HfSn<sub>4</sub>S<sub>9</sub>Se (Cm, monoclinic) by HSE06+D3(BJ) (remark: doubtful) -> hole eff. mass (directional harmonic avg.) 0.483 m_e
BaTiS<sub>4</sub> (C2/c, monoclinic), (001)-oriented surface, 11.1 Å film by GGA-PBEsol -> electron affinity 4.0 eV
La<sub>2</sub>NBi (P4/nmm, tetragonal), (100)-oriented surface, 11.9 Å film by r²SCAN -> E<sub>surf</sub> 0.9 J/m^2
ZrGeSiN₄ (#24), Liᵢ×, 28-atom cell by r²SCAN -> displacement d<sub>max</sub> of the most displaced host atom 0.229 Å
MgPd2Sb (Fm-3m), (110) surface, 11.4 Å film by r²SCAN -> WF 4.3 eV
YScAl4 (F-43m) by r2SCAN+SOC -> electronic density of states near the Fermi level (within about 0.4 eV) 0.511 states/eV per atom
In<sub>5</sub>AlAs<sub>2</sub>P<sub>2</sub>Sb<sub>2</sub> (Pm, monoclinic) by PET-OMAD-S (machine-learned potential) -> shear modulus (VRH average) 24.26 GPa, Young's modulus (Voigt–Reuss–Hill average) 63.11 GPa, highest Gamma-point phonon wavenumber of the calculated cell 346.0 cm⁻¹, energy of mixing ΔE<sub>mix</sub> (reference states: In<sub>5</sub>AlP<sub>4</sub>Sb<sub>2</sub> and In<sub>5</sub>AlAs<sub>4</sub>Sb<sub>2</sub>, both in space group Pm) 1.888 meV/atom, ν (Hill average) 0.300, calculated Vickers hardness (empirical relation) 3.664 GPa
LaYPd2In4 (Amm2), (010) surface, 4.6 Å film by r2SCAN+D3(BJ)-ATM -> WF 3.9 eV
LaVO<sub>4</sub> (P4/nbm, tetragonal), (100)-oriented surface, 8.6 Å film by r²SCAN -> E<sub>surf</sub> 0.5 J/m^2
Ba<sub>2</sub>La<sub>2</sub>ZnW<sub>2</sub>O<sub>12</sub> (R-3, rhombohedral), neutral point defect La<sub>i</sub>, 38-atom cell, from the pure elements by r2SCAN+D3(BJ) (remark: doubtful: it includes the strain energy of another functional's geometry) -> defect formation energy 2.2 eV
LaInOSe<sub>2</sub> (P4/nmm, tetragonal), (100)-oriented surface, 8.2 Å film by GGA-PBEsol -> VBM depth below vacuum 4.6 eV
Ag<sub>2</sub>TeCl<sub>6</sub> (R-3, rhombohedral), free-standing 2D crystal, 1 layer by PBEsol+D3(BJ) -> computed VBM–CBM gap 2.0 eV
BaOsF<sub>6</sub> (R-3m, rhombohedral), (11-20)-oriented surface, 11.3 Å film by HISS -> VBM depth below vacuum 7.4 eV
CaY<sub>2</sub>AlO (P4/mmm, tetragonal) by SevenNet-0 (machine-learned potential) -> incompressibility 84 GPa
La<sub>3</sub>PdGe<sub>3</sub> (Imm2, orthorhombic), neutral point defect V<sub>La</sub> (next to 5 Ge and 2 Pd), 35-atom cell, from the pure elements by GGA-PBEsol -> defect formation energy 3.2 eV
Sr<sub>3</sub>Hf<sub>2</sub>O<sub>7</sub> (Ccce, orthorhombic), point defect S<sub>O</sub> (site 2 of 3), 1 in 14 by r²SCAN -> computed widest band gap in the vicinity of the Fermi level 4.468 eV, computed gap between the highest occupied and lowest unoccupied levels 4.468 eV
Zn<sub>2</sub>SnGeAs<sub>4</sub> (I-4, tetragonal), (100)-oriented surface, 11.5 Å film by r2SCAN+D3(BJ) -> E<sub>surf</sub> 1.0 J/m^2
Ga<sub>2</sub>TeSe (P6<sub>3</sub>mc, hexagonal), free-standing 2D crystal, 1 layer by r²SCAN -> computed minimum vertical band gap 1.727 eV [lab value: GaTe0.5Se0.5 (alloy, monoclinic, C2/m): band gap = 1.8 eV (nanostructure, photoluminescence)]
Sr<sub>5</sub>Nb<sub>3</sub>VO<sub>15</sub> (P3m1, trigonal) by HSE -> formation energy per atom -3.0 eV atom⁻¹
SbTe<sub>5</sub> (P2/m, monoclinic), neutral point defect Te<sub>Sb</sub>, 48-atom cell, Sb-rich by GGA-PBEsol -> defect formation energy 0.3 eV
Ca<sub>2</sub>Pd<sub>4</sub>Ga<sub>3</sub>Sn (P-4m2, tetragonal), neutral point defect Sn<sub>Pd</sub> (site 2 of 3), 30-atom cell by GAM -> electronic density of states near the Fermi level (within about 0.4 eV) 0.460 states/eV per atom
Si<sub>7</sub>C<sub>4</sub>Ge<sub>3</sub> (P1, triclinic), neutral point defect Li<sub>i</sub>, 28-atom cell, from the pure elements by PET-OMAD-S (machine-learned potential) -> defect formation energy 0.7 eV
Mg2AgGeTe4 (I-42m), Sb substituting for Ge, 1 in 5 by HSE -> substitution energy E<sub>sub</sub> 0.1 eV
BaRh<sub>3</sub>Ge<sub>2</sub> (P6/mmm, hexagonal) by optB88-vdW -> atomic volume 19 Å³ per atom
V<sub>3</sub>Al<sub>2</sub>C (P4<sub>1</sub>32, cubic), point defect Pb<sub>Al</sub>, 1 in 8 by optB88-vdW (remark: doubtful: it includes the strain energy of another functional's geometry) -> substitution energy E<sub>sub</sub> 3.0 eV
Hg<sub>5</sub>O<sub>4</sub>Br<sub>2</sub> (Ibam, orthorhombic) by HISS -> computed widest band gap in the vicinity of the Fermi level 1.757 eV, computed gap between the highest occupied and lowest unoccupied levels 1.757 eV
HgGa<sub>2</sub>S<sub>2</sub>Se<sub>2</sub> (C2, monoclinic) by vdW-DF3-opt2 -> incompressibility 40 GPa
HfNb<sub>2</sub>IrO<sub>8</sub> (Cmmm, orthorhombic), (010)-oriented surface, 10.2 Å film by GGA-PBEsol (remark: doubtful: the run may have ended in a false, metastable or unconverged electronic or spin state) -> electronic density of states near the Fermi level (within about 0.2 eV) 0.159 states/eV per atom
BaPb5HfO8 (Immm) by GGA-PBEsol -> formation energy per atom -1.7 eV atom⁻¹
In<sub>3</sub>AlN<sub>3</sub>P (P3m1, trigonal), (11-20)-oriented surface, 3.5 Å film by GGA-PBEsol -> VBM depth below vacuum 5.4 eV
Ba3InSe4Cl (I4/mcm) by r²SCAN -> unit cell dimension a 8.606 Å, lattice parameter c 15.21 Å [lab value: a = 8.536, c = 15.015 Å (153 K, diffraction)]
ScSbO<sub>4</sub> (P2<sub>1</sub>/c, monoclinic), (001)-oriented surface, 10.5 Å film by HSE -> VBM depth below vacuum 7.9 eV